* RbFeF6 (space group R-3m), using the RbRuF6 cell parameters: LAK magnetization M 0.38 μB/atom
* Ba3NiO4 (space group R-3c), under uniaxial strain of +2% in the [0001] direction, other dimensions fixed: r²SCAN magnetization M 0.25 μB/atom
* CrIr2Ni9 (space group P4/mmm): HSE magnetization M 1.21 μB/atom
* TiAl3-type VPt3, AFM, alternating (001) planes: PBEsol+SOC magnetization M 0.00 μB/atom; vs observed: VPt3 (I4/mmm): saturation moment per atom 0.025 μB (4.2 K, high-field magnetization to 150 kOe)
* Co8Pt (space group I4/mmm), +0.5% [110] uniaxial strain: GGA-PBEsol magnetization M 1.50 μB/atom
* SnV2S5Te (space group P3m1), biaxially strained by +1.5% in the (0001) plane: vdW-DF2 magnetization M 0.22 μB/atom
* RbCeS2 (space group R-3m), +6.75% [11-20]/[0001] shear strain: r2SCAN+SOC magnetization M 0.25 μB/atom
* Mn7Fe2O6 (space group C2/m), on the lattice of Mn7Ga2O6: HSE magnetization M 2.53 μB/atom